SrPb$_{3}$TiVO$_{8}$ (Amm2) was studied in PET-OMat-S (machine-learned potential), where its volume equals 14.3 Å3/atom.

Within SevenNet-l3i5+D3(BJ) (machine-learned potential), SrSnF$_{6}$ (P312) is found to have a volume of 17.3 Å3/atom.

Within MACE-MPA-0 (machine-learned potential), Rb2KNb3O9 (P3m1) is found to have a volume of 14.2 Å3/atom.

Nb2Mo2CN3 (P2/m) was studied in r2SCAN+rVV10, where its volume equals 10.3 Å3/atom.

Within MACE-MPA-0 (machine-learned potential), BaCuGa$_{2}$ (Cmcm) is found to have a volume of 23.4 Å3/atom.

IrTe$_{5}$ (C2/m) was studied in r²SCAN, where its volume equals 28.8 Å3/atom.

Within r²SCAN, HfTiInAl (I4/mmm) is found to have a volume of 18.7 Å3/atom.

rutile ruthenium oxide was studied in r²SCAN, where its volume equals 10.4 Å3/atom. As measured, RuO2 (P42/mnm) has a volume of 10.46 Å³/atom (diffraction).

orthorhombic SrCuO$_{2}$ was studied in GGA-PBEsol, where its volume equals 14.0 Å3/atom.

V7Pt (I4/mmm) was studied in MEAM (force field), where its volume equals 14.0 Å3/atom.

Ag2SiTe3 (Imm2) was studied in PET-OMat-S (machine-learned potential), where its volume equals 31.3 Å3/atom.

Within r2SCAN+D3(BJ), Cu2SnBr6 (R-3) is found to have a volume of 27.0 Å3/atom.

Within GGA-PBEsol, BaNiSn (P2$_{1}$3) is found to have a volume of 26.8 Å3/atom.

Within rigid-ion Morse (force field), TiSi$_{2}$O$_{6}$ (Cc) (remark: doubtful: it relaxed to a cell whose proportions differ from the given one's by over 8%) is found to have a volume of 13.6 Å3/atom.

La$_{2}$Zn$_{3}$Ag$_{5}$ (C2) was studied in SOGGA, where its volume equals 20.4 Å3/atom.

Ta (Fd-3m) was studied in optB88-vdW, where its volume equals 18.8 Å3/atom. In experiments on Ta (P-421m), the volume is 18.34 Å³/atom (diffraction).

Within GGA-PBEsol, Ti$_{5}$FeN$_{6}$ (C2/m) (remark: not the ground state) is found to have a volume of 9.3 Å3/atom.

LaNi2Ga (R-3m) was studied in GGA-PBEsol, where its volume equals 17.7 Å3/atom.

Ag5Al2 (I4/mmm) was studied in GGA-PBEsol, where its volume equals 16.1 Å3/atom.

Cs$_{4}$Ag$_{2}$PAs (Amm2) was studied in r²SCAN, where its volume equals 36.1 Å3/atom.

dilithium metasilicate (Cmc2$_{1}$) was studied in r²SCAN, where its volume equals 9.7 Å3/atom. In the lab, it shows a volume of 9.83 Å³/atom (298 K, diffraction).

YbPt$_{3}$ (Pm$\bar{3}$m) was studied in DFT-LDA, where its volume equals 15.5 Å3/atom. Experimentally, it has a volume of 16.39 Å³/atom (diffraction).

Cd$_{3}$ZnTe$_{2}$Se$_{2}$ (C2) was studied in r²SCAN, where its volume equals 30.0 Å3/atom.

Nb$_{2}$MoWS$_{6}$Se$_{2}$ (P1) was studied in r2SCAN+D3(BJ), where its volume equals 19.2 Å3/atom.

Within PET-OMat-S (machine-learned potential), MgScPt (P$\bar{6}$2m) is found to have a volume of 19.2 Å3/atom.

In$_{2}$Al$_{2}$BAs$_{2}$P$_{3}$ (Cm) was studied in r²SCAN, where its volume equals 21.2 Å3/atom.

Within GGA-PBEsol, CsPtF6 (R-3m) is found to have a volume of 18.5 Å3/atom.

Within GGA-PBEsol, Rb$_{3}$LiAg$_{2}$Sb$_{2}$ (Pm) is found to have a volume of 33.6 Å3/atom.

Within EAM (force field), Ag$_{3}$Cu (P4/nmm) is found to have a volume of 15.7 Å3/atom.

Within GGA-PBEsol, SrCuAs (P6$_{3}$/mmc) is found to have a volume of 21.6 Å3/atom.

Within GGA-PBEsol, PrNi$_{2}$In (Pmma) is found to have a volume of 17.7 Å3/atom.

Pb3PdO4 (I4/mmm) was studied in MACE-MPA-0 (machine-learned potential), where its volume equals 16.8 Å3/atom.